Benchmark for C12H16Cu2N8 (Fdd2)

Volume
- calculated, r2SCAN+rVV10: 9.64 Å³/atom
- calculated, r2SCAN: 10.12 Å³/atom
- measured: 10.24 Å³/atom (296 K, diffraction)